At the MACE-MPA-0 (machine-learned potential) level, Ag₃Co (Imm2, orthorhombic) shows a Hill-averaged shear modulus GH of 35.66 GPa, a modulus of elasticity (Hill average) of 95.67 GPa, a Poisson's ratio νH in the Hill approximation of 0.342, a longitudinal acoustic velocity (polycrystalline average) of 3.914 km/s, a polycrystalline shear wave velocity of 1.920 km/s and an elastic-constant Debye temperature TD of 252.6 K.
At the GGA-PBE level, LaYH2O4 (Pm) (remark: doubtful: it includes the strain energy of another functional's geometry) shows an E_f of -2.59 eV/atom.
According to PBE+D3(BJ), SnMoS4 (Cm) has a DOS within ~0.2 eV of EF of 0.335 states/eV per atom.
According to r²SCAN, HfTa₄W₂C₇ (R3m, rhombohedral) (+0.75% biaxial strain in the (0001) plane) has an εzz (z normal to the (0001) plane) of -0.621 %.
At the GGA-PBEsol level, YVAs₂ (P4/mmm, tetragonal) (+1.5% biaxial strain in the (001) plane) shows a DOS within ~0.4 eV of EF of 0.793 states/eV per atom, a largest local magnetic moment (spin contribution) of 1.954 μB, a strain energy per atom of 6.321 meV per atom and a mean biaxial stress (tension positive) of 3.292 GPa.
According to GGA-PBE, PdPtP (P6̄2m, hexagonal) has a V/N of 15.2 Å³ per atom.
At the MACE-MPA-0+D3(BJ) (machine-learned potential) level, antifluorite Na₂Te (+1.6% uniaxial strain along [111]) shows a strain energy per atom of 0.799 meV per atom and a σ (uniaxial, tension positive) of 0.527 GPa.
At the GGA-PBEsol level, Na₂Ba₂H₃F₃ (P4̄m2, tetragonal) (at 3 GPa) shows a V/N of 13.9 Å³ per atom.
At the GGA-PBE level, FeCoW₂O₈ (P2, monoclinic) (+3% biaxial strain in the (001) plane, other dimensions held) shows a largest local magnetic moment (spin contribution) of 3.718 μB, a strain energy per atom of 16.68 meV per atom and a mean biaxial stress (tension positive) of 7.902 GPa.
According to MACE-MPA-0 (machine-learned potential), BaSrTi₂O₆ (P4/mmm, tetragonal) has a V/N of 12.7 Å³ per atom.
At the GGA-PBEsol level, BaFe2P2I2 (Immm) (remark: doubtful) shows a DOS within ~0.2 eV of EF of 0.379 states/eV per atom and a spin polarisation near the Fermi level of 1.31 %.
At the SevenNet-0 (machine-learned potential) level, cubic NaTaO₃ (Pm3̄m, cubic) (+1% biaxial strain in the (001) plane) shows a strain energy per atom of 3.615 meV per atom and a mean biaxial stress (tension positive) of 4.500 GPa.
According to GGA-PBE, ordered PtS₀.₅Se₁.₅ (P3m1, trigonal) (remark: doubtful: it includes the strain energy of another functional's geometry) has an E_f of -0.34 eV/atom.
According to MACE-MPA-0 (machine-learned potential), MgCd2 (C2/m) (+1% biaxial strain in the (001) plane) has a strain energy per atom of 0.717 meV per atom and a mean biaxial stress (tension positive) of 0.522 GPa.
At the LDA level, Cd3GeO4 (Cm) (remark: doubtful: it includes the strain energy of another functional's geometry) shows an E_f of -1.15 eV/atom.
At the LDA level, B₂NP (P6̄m2, hexagonal) shows a directionally averaged hole effective mass (harmonic mean) of 0.080 m0.
At the GGA-PBE level, Ti₃Al₅ (Pmmm, orthorhombic) shows a DOS within ~0.2 eV of EF of 0.582 states/eV per atom.
According to r²SCAN, BaPbIrO4 (I4mm) has a DOS within ~0.2 eV of EF of 0.431 states/eV per atom.
At the LDA level, Hf₂P₃I₃ (Pm, monoclinic) (-0.8% biaxial strain in the (001) plane) shows a DOS within ~0.2 eV of EF of 0.200 states/eV per atom.
At the PBE+D3(BJ) level, Cs₂Zn₃N₂O (P6/mmm, hexagonal) shows an E_f of 0.05 eV/atom.
At the HSE level, a 2D form of MoS₂ (+2% biaxial strain in its plane) shows an E_vac − E_VBM of 6.30 eV.
At the GGA-PBEsol level, brookite TiO2 (Pbca) (+0.8% biaxial strain in the (010) plane) shows a V/N of 10.7 Å³ per atom. In the lab, unstrained TiO2 (Pbca) shows a volume of 10.72 Å³/atom (diffraction).
At the rSCAN level, PbFCl-type YOCl (+3% biaxial strain in the (110) plane) shows a calculated minimum vertical band gap of 5.367 eV.
According to GGA-PBEsol, D03 Fe₃Ga (Fm3̄m, cubic) has a V/N of 11.6 Å³ per atom. As measured, Fe3Ga (Pm-3m) has a volume of 12.67 Å³/atom (diffraction).
According to r²SCAN, MoReS₃Se (P3m1, trigonal) (+3% uniaxial strain along [1-100], other dimensions held) has a DOS within ~0.2 eV of EF of 0.487 states/eV per atom.
At the r²SCAN level, Ta3VC4 (Pmmm) shows a DOS within ~0.2 eV of EF of 0.382 states/eV per atom.
According to GGA-PBEsol, rutile NbO₂ (P4₂/mnm, tetragonal) has a V/N of 11.7 Å³ per atom. Experimentally, NbO2 (I41/a) has a volume of 11.59 Å³/atom (diffraction).
According to PET-OMat-S (machine-learned potential), TiNbCo₄ (Pmma, orthorhombic) has a Hill-averaged shear modulus GH of 104.7 GPa, a modulus of elasticity (Hill average) of 266.3 GPa, a Poisson's ratio νH in the Hill approximation of 0.272, a longitudinal acoustic velocity (polycrystalline average) of 6.319 km/s, a polycrystalline shear wave velocity of 3.535 km/s and an elastic-constant Debye temperature TD of 505.6 K.
According to GGA-PBEsol, PbSiGe₂ (R3m, rhombohedral) (-1% uniaxial strain along [1-100]) has a DOS within ~0.2 eV of EF of 0.148 states/eV per atom, a strain energy per atom of 0.657 meV per atom and a σ (uniaxial, tension positive) of -0.711 GPa.
According to GGA-PBEsol, RbClF₂ (R3̄m, rhombohedral) has a Hill-averaged shear modulus GH of 10.27 GPa, a modulus of elasticity (Hill average) of 26.59 GPa, a c11 of 29.77 GPa, a c12 of 14.14 GPa and a c13 of 14.93 GPa.
At the SCAN level, LaLuO₃ (Pnma, orthorhombic) (+3% uniaxial strain along [001]) shows a V/N of 14.8 Å³ per atom.
At the HSE level, CuNbO₃ (R3̄c, rhombohedral) (-1% biaxial strain in the (0001) plane) shows a calculated Eg of 1.36 eV. In the lab, unstrained CuNbO3 (monoclinic, C2/m) shows a band gap of 2.0 eV.